CdZn3Te4 (space group Cm), -0.75% biaxial strain in the (001) plane
functional: HSE06@PBE
computed band gap: 1.9 eV

Zr4AlCd (space group P-6m2)
functional: PBE
computed band gap: 0.0 eV

thallium pyrovanadate (space group P-3m1), uniaxially strained by +1% along [1-100]
functional: r2SCAN
computed band gap: 2.8 eV

KTiOTe (space group Pmm2)
functional: PBEsol
computed band gap: 0.0 eV

TiSiO4 (space group Pmma), +0.75% biaxial strain in the (001) plane
functional: PBE
computed band gap: 3.3 eV

GaB3P2Sb2 (space group R3m)
functional: LAK
computed band gap: 1.0 eV

WMoRuB2 (space group Cmmm)
functional: PBEsol
computed band gap: 0.0 eV

anatase titanium(IV) oxide, C2/c before relaxation
functional: HSE06
computed band gap: 3.6 eV
experimental value: band gap 3.2 eV (anatase, bulk value)

orthorhombic lanthanum dititanate (space group Cmc21), sheared by +1.2% between the [010] and [100] axes
functional: LDA
computed band gap: 2.7 eV
experimental value: unstrained La2Ti2O7 (P21): optical gap 4.0 eV

hcp copper, under biaxial strain of +2.4% in the (11-20) plane
functional: r2SCAN
computed band gap: 0.0 eV
experimental value: unstrained Cu (phase not stated): band gap 0 eV (a metal, no gap)

CsRbSn2I6 (space group P4/mmm)
functional: HSE06@PBE
computed band gap: 0.4 eV
experimental value: Cs0.5Rb0.5SnI3 (alloy, Pnma): band gap 1.5 eV (film, photoluminescence peak)

ZrOs (space group Pm-3m)
functional: rSCAN
computed band gap: 0.0 eV
experimental value: band gap 0 eV (a metal, no gap)

In2AlSb3 (space group P3m1)
functional: HSE06@PBE
computed band gap: 0.7 eV

C2SiN4 (space group Pm)
functional: revTPSS
computed band gap: 2.6 eV

In2SeS, 2D slab
functional: WC
computed band gap: 2.0 eV

KMgBi (space group P4/nmm)
functional: HSE06
computed band gap: 1.1 eV
experimental value: band gap 0.02 eV (single crystal, 5.2 K, scanning tunnelling spectroscopy)

Cu3TeS3Cl (space group R3m), under biaxial strain of -0.5% in the (11-20) plane
functional: HSEsol
computed band gap: 1.7 eV

NbNi9Ga2 (space group P4/mmm), +1% biaxial strain in the (001) plane
functional: LAK
computed band gap: 0.0 eV

wurtzite GaN (space group P63mc), +2.4% biaxial strain in the (11-20) plane
functional: WC
computed band gap: 1.2 eV
experimental value: unstrained GaN (wurtzite, P63mc): band gap 3.4 eV (optical)

tetragonal PbTiO3 (space group P4mm)
functional: GW (G0W0 from PBE)
computed band gap: 3.5 eV

Fe3N (space group P6322)
functional: PBEsol
computed band gap: 0.0 eV

V3Pt (space group Pm-3n)
functional: PBE
computed band gap: 0.0 eV
experimental value: band gap 0 eV (A15, a metal, no gap)

TiMo3Se4Te4, 2D slab
functional: HSE06
computed band gap: 0.0 eV

YAuOTe (space group P3m1)
functional: LAK
computed band gap: 0.0 eV